Computed values

According to G0W0 with spin-orbit coupling, Cl3GeRb in R3m, No. 160 has a theoretical bandgap energy of 3.73 eV. Experimentally, Cl3GeRb (P21/m) has an optical gap of 3.9 eV (powder, UV-visible absorption edge).

According to DFT (r2SCAN), FeLuSn in F-43m, No. 216 has a density of 8.62 g cm⁻³, an E_compound − E_competing phases of 336 meV per atom, a cohesion energy of 4.20 eV/atom and a density of states at the Fermi level of 1.19 per eV per atom.

According to DFT (PBEsol), ClNbO4 in P21, No. 4 has a static relative permittivity of 41.2.

At the r2SCAN+rVV10 level, HgKSb in P63/mmc, No. 194 shows a mean absorption cross section per unit volume of a small sphere in water at wavelengths from 400 to 700 nm of 9.1 μm² per μm³.

At the DFT (r2SCAN) level, P2Ru2Y in I4/mmm, No. 139 shows a mean atomic volume of 15.6 Å³/atom.

According to r2SCAN+rVV10, CaGeO3 in C2/c, No. 15 has a formation energy of -2.54 eV/atom. In the lab, CaGeO3 (P-1) shows a formation enthalpy of -1280 kJ/mol (298 K, thermochemical tables).

At the DFT (r2SCAN) level, CdK2S4Sn in C2, No. 5 shows a shear modulus μ of 10.4 GPa and an E of 27.3 GPa.

According to DFT (PBE), Ca2GePt2 in Immm, No. 71 (wavelength: 633, thickness: 10) has a C*ab of 8, a solar absorptance of a flat surface of 44 %, a visible light transmittance of a film 10 nm thick of 41 %, a hyperbolic bandwidth of 0.45 eV and an absolute reflectance anisotropy between polarizations at 633 nm of 57 points.

According to DFT (r2SCAN), GeMg4S5 in I4, No. 79 has an E_compound − E_competing phases of 69 meV per atom.

At the r2SCAN+rVV10 level, tetragonal spinel LiNbO4Zn in P4322, No. 95 shows a magnetization M of 0.00 μB/atom.

At the r2SCAN+rVV10 level, SZr2 in P-3m1, No. 164 shows a solar absorptance of a flat surface of 45 %, a plasmonic FOM (−Re ε/Im ε) at 633 nm of 0.00, a reflectivity at 633 nm of 49 %, a visible light transmittance of a film 10 nm thick of 24 %, an absolute reflectance anisotropy between polarizations at 633 nm of 4 points and a plasma frequency anisotropy ωp,mid/ωp,max along the principal axes of 0.67.

At the hybrid DFT (HSE06) level, BaO3Th in Imma, No. 74 shows a theoretical bandgap energy of 5.10 eV.